In6Zr3HfMg2 (I4mm) | DFT (r2SCAN) | V/N 22.0 A^3/atom
Zr2MnRh (P4/mmm) | MACE-MPA-0 (machine-learned potential) | V/N 16.9 A^3/atom
Zn2SnSiN4 (I-4), +1% biaxial strain in the (001) plane | DFT (r2SCAN) | V/N 11.9 A^3/atom
Co2MnMg (P4/mmm), (001) biaxial strain, ε = -2.25% | hybrid DFT (HSE06) (remark: doubtful: it relaxed to a cell whose proportions differ from the given one's by over 8%) | V/N 15.0 A^3/atom
MgZn5S2Te4 (P3m1), at 6 GPa | DFT (r2SCAN) | V/N 23.9 A^3/atom
Ti3WPd2 (Cmmm), at 3 GPa | hybrid DFT (HSE06) | V/N 15.3 A^3/atom
ZnRuHf2 (Fm-3m) | DFT (r2SCAN) | V/N 17.4 A^3/atom
MgIrAgAl (F-43m) | hybrid DFT (HSE06) | V/N 15.2 A^3/atom
PdRhY2 (Fm-3m) | MS2 | V/N 20.5 A^3/atom
VNa2KO4 (I-42m), under 7.5 GPa pressure | DFT (PBEsol) | V/N 13.1 A^3/atom
TiZrBa2O6 (Fm-3m), uniaxial [111] strain of +1.5% | optB88-vdW | V/N 14.2 A^3/atom
Pt2TiMgSr (I-4m2) | vdW-DF2 | V/N 23.0 A^3/atom
SnAu2Ba2 (Immm), (100) biaxial strain, ε = -1.5% | DFT (r2SCAN) | V/N 30.0 A^3/atom
Sn4Se3Te (Pmmm) | DFT (r2SCAN) | V/N 28.5 A^3/atom
Ca2BiBr (R-3m), +2% uniaxial strain along [0001] | SOGGA11 | V/N 38.0 A^3/atom
NbB (Pnma) | DFT-LDA | V/N 11.0 A^3/atom; vs experiment: NbB (Cmcm): volume 11.39 Å³/atom (diffraction)
Ni3In (P63/mmc) | PET-OMat-S (machine-learned potential) | V/N 13.0 A^3/atom
Zn2BeTe3 (P3m1), under 1 GPa pressure | HSEsol | V/N 25.5 A^3/atom
IrTiGe (P-6m2) | AM05 | V/N 14.7 A^3/atom
Ni6Zr2HfSc3 (C2/m) | PET-OMat-S (machine-learned potential) | V/N 16.1 A^3/atom
TiSrF6 (R-3m) | DFT (r2SCAN) | V/N 12.9 A^3/atom
AlIrRuHf (F-43m) | PET-OMat-S (machine-learned potential) | V/N 15.5 A^3/atom
CaCuNiP2 (I-4m2) | hybrid DFT (HSE06) | V/N 14.7 A^3/atom
AlB4N5 (R3m) | DFT (r2SCAN) | V/N 6.8 A^3/atom